DFT results

Within PBEsol+SOC, the U-Pd-Al compound UPd5Al2 (I4/mmm) ((110) in-plane biaxial strain of +2.25%) is found to have a magnetic moment of 0.22 Bohr magnetons per atom.

TlVF8 (thallium vanadium fluoride) (Amm2) (+2% [001] uniaxial strain) was studied in CHGNet 0.3.0+D3(BJ) (machine-learned potential), where its average volume per atom equals 13.9 Å³ per atom.

A sheet of B2NAs was studied in DFT-HSE06, where its calculated VBM–CBM gap equals 2.16 eV.

Within DFT-r2SCAN, Ba2Bi2O5 (P21/c) (at 1.5 GPa) is found to have an a-axis lattice constant of 7.324 Å, a lattice parameter b of 7.541 Å, a c-axis lattice parameter of 6.052 Å, a theoretical density of 7.806 g/cm3, an avg. NN distance r_NN of 2.205 Å and a shortest O nearest-neighbour distance of 2.068 Å. In the lab, Ba2Bi2O5 (P21/c) shows a = 7.341, b = 7.579, c = 6.072 Å (synchrotron X-ray and neutron powder diffraction, on the paper's own axes).

Within rev-vdW-DF2, WCoS2Se2 (P-3m1) is found to have an average volume per atom of 17.4 Å³ per atom.

Within DFT-PBEsol, HfZrNi2Ge2 (Pmn21) (remark: doubtful: the average over energy may be far from the value at the Fermi level itself, and can even change the other way) is found to have a N(E) within ~0.4 eV of E_F of 0.440 states/eV per atom.

Within DFT-r2SCAN, Ba4SrMgN2Bi2 (Cmmm) is found to have a theoretical density of 5.987 g/cm3, an avg. NN distance r_NN of 2.754 Å, an a-axis lattice constant of 9.625 Å, a lattice parameter b of 11.38 Å, a c-axis lattice parameter of 5.608 Å and a mean bond length between the Mg site and its 2 nearest neighbours of 2.035 Å.

Within DFT-r2SCAN, Al3InSbAs3 (Pmm2) is found to have a bulk elastic modulus of 66 GPa.

Within DFT-PBEsol, ScMnPt2 (P4/mmm) (-3.6% biaxial strain in the (001) plane, other dimensions held) (remark: doubtful) is found to have a magnetocrystalline anisotropy energy (MAE, easy axis positive) of 0.544 meV/atom and a uniaxial magnetocrystalline anisotropy constant K_u (positive for easy axis) of 6.103 MJ/m³.

TiTaO4 (P2/c) was studied in SevenNet-l3i5 (machine-learned potential), where its average volume per atom equals 11.4 Å³ per atom.

Ba3ZnSe4 (barium zinc selenide) (R-3c) (+0.8% [0001] uniaxial strain) was studied in B1WC, where its lowest photon energy hν with α ≥ 10 μm⁻¹ equals 3.521 eV, its R at 589 nm equals 16.46 %, its real refractive index (589 nm) equals 2.365, its k (589 nm) equals 0.000, its real refractive index (193 nm) equals 2.368 and its k (193 nm) equals 1.855.

Within DFT-PBEsol, AlGa4P2As3 (Imm2) is found to have a bulk elastic modulus of 76 GPa.

Within GLLB-SC, CdSc2O4 (cadmium scandium oxide) (Fd-3m) (at 4 GPa) (remark: doubtful) is found to have a hole conductivity effective mass (directional harmonic mean) of 1.113 m_e.

CaTiRhP2 (calcium titanium rhodium phosphide) (I-4m2) was studied in MACE-MPA-0 (machine-learned potential) (remark: without LO-TO splitting), where its highest phonon wavenumber at q = 0 (without LO–TO splitting) equals 265 cm⁻¹.

Ag2PdO2 (silver palladium oxide) (Immm) ((010) in-plane biaxial strain of -1%) was studied in DFT (LDA) (remark: without LO-TO splitting), where its highest phonon wavenumber at q = 0 (without LO–TO splitting) equals 509 cm⁻¹.

Within TASK, KTlO (potassium thallium oxide) (C2/m) (-1.2% [010] uniaxial strain) is found to have an electron band mass of 0.51 m_e.